First-principles data

Nb [Im-3m] | HSE06+D3 | net moment: 0.00 μB/atom
marcasite-type CrSb2 | optB86b-vdW (remark: in its own antiferromagnetic order) | net moment: 0.00 μB/atom; vs experiment: CrSb2 (I4/mcm): saturation moment per atom 0.4 μB (saturation moment)
hcp Dy [P63/mmc] | BEEF-vdW (remark: 4f moments left out) | net moment: 0.00 μB/atom; vs experiment: saturation moment per atom 10.2 μB (extrapolated to 0 K)
Mo2N [I41/amd] | optB88-vdW | net moment: 0.00 μB/atom
GdScO3 [Pnma] | DFT (r2SCAN) (remark: in its own antiferromagnetic order) | net moment: 0.00 μB/atom
LiCa3OsO6 [R-3c] | r2SCAN+D3 (remark: in its own antiferromagnetic order) | net moment: 0.00 μB/atom
rhombohedral BiFeO3 | DFT (PBE) (remark: in its own antiferromagnetic order) | net moment: 0.00 μB/atom; vs experiment: BiFeO3 (perovskite): saturation moment per atom 0.01 μB (in a saturating field, 5 K, weak ferromagnetism of canted antiferromagnet, epitaxial film, SQUID magnetometry)
fcc Ni | optB88-vdW | net moment: 0.60 μB/atom; vs experiment: saturation moment per atom 0.62 μB (ground state)
Nd3Ni13B2 [P6/mmm] | hybrid DFT (HSE06) (remark: in its own antiferromagnetic order; 4f moments left out) | net moment: 0.00 μB/atom; vs experiment: Nd3Ni13B2 (phase not stated): saturation moment per atom 0.381 μB (4.2 K, at 9 T)
cubanite (CuFe2S3) | rev-vdW-DF2 (remark: in its own antiferromagnetic order) | net moment: 0.00 μB/atom
Sc2Al [P63/mmc] | revTPSS | net moment: 0.00 μB/atom
MnNi [P4/mmm] | vdW-DF3-opt2 (remark: in its own antiferromagnetic order) | net moment: 0.00 μB/atom
tetragonal Fe2B | vdW-DF-cx | net moment: 1.16 μB/atom; vs experiment: saturation moment per atom 1.27 μB (0 K, absolute saturation)
EuIn2As2 [P63/mmc] | r2SCAN+D4 | net moment: 1.40 μB/atom; vs experiment: saturation moment per atom 1.38 μB (single crystal, in a saturating field, 2 K, magnetization isotherm)
L12 TaRh3 | HSE06+D3 | net moment: 0.00 μB/atom
EuCd2P2 [P-3m1] | BLYP | net moment: 1.39 μB/atom; vs experiment: saturation moment per atom 1.38 μB (trigonal CaAl2Si2-type, 1.8 K, magnetometry)
MnWO4 [P2/c] | HSE06+D3 (remark: D3 may have made this false; in its own antiferromagnetic order) | net moment: 0.00 μB/atom
Eu3In2P4 [Pnnm] | revPBE+D3 | net moment: 2.33 μB/atom
UB4 [P4/mbm] | BEEF-vdW (remark: in its own antiferromagnetic order) | net moment: 0.00 μB/atom
D019 Mn3Ge | r2SCAN+D3 | net moment: 0.64 μB/atom; vs experiment: Mn3Ge (D0_22, I4/mmm): saturation moment per atom 0.23 μB (298 K, composition Mn3.4Ge)
Zr2Ga [I4/mcm] | PBE+D3 | net moment: 0.00 μB/atom
NaCeP2Se6 [P21/c] | vdW-DF-cx | net moment: 0.10 μB/atom
nine-layer rhombohedral BaRuO3 | vdW-DF-cx | net moment: 0.00 μB/atom; vs experiment: BaRuO3 (3C cubic perovskite, Pm-3m): saturation moment per atom 0.16 μB
CoP [Pnma] | DFT (r2SCAN) | net moment: 0.14 μB/atom